First-principles data

Calculations on the (010) surface of Ga5Ge in Cmmm (6.0 Å film) with HISS yield a computed energy band gap of 0.0 eV.
With HSE06, we obtain for CoPTe in P2₁/c a computed energy band gap of 0.6 eV.
With HSE06, we obtain for Li₂SnS₃ in Cmc2₁ a computed energy band gap of 3.3 eV. Experimentally, Li2SnS3 (C2/c) has a band gap of 2.38 eV.
With WC, we obtain for the (101̄1) surface plane of RhPt in R3̄m (t_film = 4.7 Å) a computed energy band gap of 0.0 eV.
With PBEsol, we obtain for the (110) surface plane of CuAlGe in F4̄3m (t_film = 10.1 Å) a computed energy band gap of 0.0 eV.
Calculations on U₂RuC₂ in I4/mmm with PBEsol+SOC yield a computed energy band gap of 0.0 eV.
With PBEsol, we obtain for TiRh₃In₂ in P4/mmm a computed energy band gap of 0.0 eV.
With HSE06, we obtain for the (010) surface of CdSnZnO3 in P21/m (4.4 Å film) a computed energy band gap of 2.5 eV.
With HSEsol, we obtain for HfZr₃N₂ in Amm2 a computed energy band gap of 0.0 eV.
With HSE06, we obtain for Au3In5Sn in Imm2 a computed energy band gap of 0.0 eV.
Calculations on a (101̄0)-oriented film of Pd₄Cu₃Ga₂ (approximately 7 Å thick, indexed in the ordered unit cell, with Mn on the outermost Cu sites) with HSE06 yield a computed energy band gap of 0.0 eV.
Calculations on the (112̄0) surface plane of Rh₂Sn₃ in P6₃/mmc (t_film = 6.3 Å) with HSE12s yield a computed energy band gap of 0.0 eV.
With HISS, we obtain for the (100) surface plane of Hg₂ZnO₃ in Cmc2₁ (t_film = 10.5 Å) a computed energy band gap of 2.0 eV.
With HSE06, we obtain for K₂Fe₂AlGaH₁₂ in C2 a computed energy band gap of 3.5 eV.
With HISS, we obtain for the (010) surface of InGaS2 in C2/c (11.9 Å film) a computed energy band gap of 0.8 eV.
Calculations on the (100) surface plane of LaAg₄Al₂ in I4/mmm (t_film = 7.0 Å) with r2SCAN yield a computed energy band gap of 0.0 eV.